Computed values

revTPSS run on antifluorite K2ReBr6 (remark: not the ground state) finished: largest atomic spin magnetic moment = 2.367 μ_B
revPBE run on ZrTi3Si2Ge2 [Pm], -1.5% (001) biaxial strain finished: density of states within about 0.2 eV of the Fermi energy = 0.391 states/eV per atom
PET-OMat-S (machine-learned potential) run on hexagonal RbMgF3 [P63/mmc], (0001) plane strained biaxially by +2.4%, remaining dimensions unchanged finished: strain energy = 6.384 meV/atom, mean in-plane stress σ∥ (positive = tensile) = 2.760 GPa
vdW-DF-C09 run on ZnSiO3 [R3m] finished: mean atomic volume = 10.1 Å³/atom; vs experiment: ZnSiO3 (C2/c): volume = 11.05 Å³/atom (diffraction)
MS2 run on rock-salt RbI [Fm-3m] finished: computed band-gap energy = 4.53 eV; vs experiment: band gap = 6.15 eV (NaCl structure)
PBEsol run on Ga3Al3As2N4 [Cm] finished: mean atomic volume = 13.9 Å³/atom
MACE-MPA-0 (machine-learned potential) run on HfZrTiN3 [P3m1], +0.8% (0001) biaxial strain finished: mean atomic volume = 11.3 Å³/atom
PBEsol+U run on CaCeRu2O6 [R32], under an applied pressure of 2 GPa finished: density of states within about 0.2 eV of the Fermi energy = 0.621 states/eV per atom, near-EF spin polarization = -27.45 %, largest atomic spin magnetic moment = 0.714 μ_B
r2SCAN run on HfTi3NbN5 [R3m] (remark: doubtful: it includes the strain energy of another functional's geometry) finished: E_f = -1.81 eV per atom
PBE run on Ga3AlO6 [Cm] finished: conduction-band effective mass = 0.26 mₑ
WC run on Li2Pt [P6/mmm] finished: density of states within about 0.2 eV of the Fermi energy = 0.234 states/eV per atom, average vF = 8.045 10⁵ m/s
PBE+D4 run on Ga2BP3 [Imm2], under an applied pressure of 10 GPa finished: hole conductivity effective mass (directional harmonic mean) = 0.250 mₑ
GW (G0W0@PBEsol) run on NbFeSb [F-43m] finished: computed band-gap energy = 0.36 eV; vs experiment: band gap = 0.51 eV (at an unstated temperature, from high-temperature transport measurements)
PBE run on MgZn3S4 [P3m1], +0.75% (0001) biaxial strain finished: computed minimum direct band gap = 2.328 eV; vs experiment: Zn0.75Mg0.25S (alloy, P63mc): band gap = 3.95 eV (film, 300 K, optical transmission)
PET-MAD-S 1.6 (machine-learned potential) run on HfSn2Se6, ultrathin sheet, +1.5% equibiaxial in-plane strain finished: strain energy = 4.520 meV/atom, average in-plane stress (tensile positive) = 1.113 N/m
SevenNet-l3i5 (machine-learned potential) run on Cd4SnSiO8 [F-43m] finished: lowest optical phonon frequency at Γ (imaginary shown as negative) = 50.23 cm-1
PBEsol run on vacancy-ordered double perovskite K2SnCl6 [Fm-3m] finished: mass per unit volume = 2.788 g cm⁻³, average nearest-neighbor distance = 2.675 Å, unit cell dimension a = 9.919 Å, shortest Sn–X distance (X any atom) = 2.438 Å; vs experiment: density = 2.7 g/cm³ (specific gravity), a = 9.98 Å (K2PtCl6 type)
PBE run on LiCoF4 [P21/c], uniaxial [100] strain of +2%, laterally clamped (remark: not the ground state) finished: average nearest-neighbor distance = 1.933 Å, shortest Li–neighbor distance in the first coordination shell = 2.040 Å, longest center-to-vertex distance in the Li coordination polyhedron = 2.118 Å
PBE run on Ba2ZrTiSe6 [Pmm2], under an applied pressure of 3 GPa finished: unit cell dimension a = 5.103 Å, b lattice parameter = 10.10 Å, cell length c = 5.162 Å, mass per unit volume = 5.540 g cm⁻³, average nearest-neighbor distance = 2.696 Å, shortest Zr–neighbor distance in the first coordination shell = 2.519 Å
PBEsol run on Re3Co5 [Pmm2], +2.4% (010) biaxial strain finished: longest center-to-vertex distance in the Re coordination polyhedron = 2.865 Å, (010) out-of-plane strain = -1.712 %
PBE run on PdF2 [P42/mnm], same cell size and shape as NiF2 (remark: doubtful: the cells may be in different spin or electronic states, so their differences needn't come from the stated change) finished: density of states within about 0.2 eV of the Fermi energy = 0.665 states/eV per atom
LDA run on RuSe2 [P-3m1] finished: bulk modulus K = 80 GPa
PBE run on HfZrSn2S8 [C2/m] finished: hole conductivity effective mass (directional harmonic mean) = 0.744 mₑ
rigid-ion Morse (force field) run on SnGeO4 [Cmmm], +2% uniaxial strain along [001] finished: strain energy = 4.697 meV/atom, stress along the uniaxial loading direction (positive for tension) = 6.994 GPa
PBEsol run on TaW2N3 [Amm2], +1.5% (100) biaxial strain finished: mean atomic volume = 10.5 Å³/atom
PET-OMAD-S+D3(BJ) (machine-learned potential) run on zinc-blende InP [F-43m] finished: mean atomic volume = 24.7 Å³/atom; vs experiment: volume = 25.41 Å³/atom (diffraction)
MACE-MPA-0 (machine-learned potential) run on RhAl7 [Pmmm] finished: mean atomic volume = 15.5 Å³/atom
PW91 run on Hf4Cr2CN [P-3m1] finished: magnetization M = 0.57 Bohr magnetons per atom
r2SCAN run on Sb2Ge3O9, ultrathin sheet, +0.5% in-plane uniaxial strain perpendicular to the shortest lattice vector finished: conduction-band effective mass = 5.31 mₑ
B3LYP run on GaAlNP [P3m1], under uniaxial strain of +3% in the [0001] direction finished: computed band-gap energy = 0.00 eV
LDA run on V2W3C2N3 [Pm], same cell size and shape as Nb2W3C2N3 finished: average nearest-neighbor distance = 2.176 Å, mean bond length between the V site and its 6 nearest neighbours = 2.173 Å
PBE run on SrCdZnAs2 [P3m1], +3% biaxial strain in the (0001) plane finished: strain energy = 12.20 meV/atom, mean in-plane stress σ∥ (positive = tensile) = 2.453 GPa